HgAs2O6 (P-31m) by r2SCAN => density 7.15 g/cm³, energy above competing phases -64 meV/atom
Tl3Ag2Te6 (I4/mmm) by r2SCAN+rVV10, for the best-conducting or the mean polarisation (remark: above a zero of ε1 at 2.46 eV that is too damped to count) => energy of the lowest plasmon for the best-conducting or the mean polarisation 12.72 eV
thallium monofluoride (F-43m) by r2SCAN+rVV10 => lowest optical vibration at Γ 165 cm⁻¹, highest vibration at Γ, with the longitudinal shift 252 cm⁻¹, mean frequency of the polar vibrations 165 cm⁻¹
ordered Ga0.5Al0.5N (Pna2_1) by r2SCAN => density-of-states mass of the electrons 0.27 mₑ, electron mass in the lightest direction 0.26 mₑ, electron mass in the heaviest direction 0.29 mₑ, electrons' distance to the next band at their edge 2.33 eV, density-of-states mass of the holes 1.89 mₑ, hole mass in the lightest direction 0.74 mₑ
L12 FePd3 (Pm-3m) by r2SCAN => formation energy -0.16 eV/atom [measured: formation enthalpy = -63.99 kJ/mol (high-temperature direct synthesis calorimetry)]
silver(I) perrhenate (Imma) by r2SCAN => formation energy -1.36 eV/atom [measured: AgReO4 (I41/a): formation enthalpy = -735.8 kJ/mol, or -1.271 eV/atom (evaluated thermochemical data)]
YIn2AsSe3 (P3m1) by HSE06+D3 => calculated least direct gap 1.33 eV, density 5.43 g/cm³
MgGe2As2 (I41/amd) by r2SCAN => calculated band gap 0.00 eV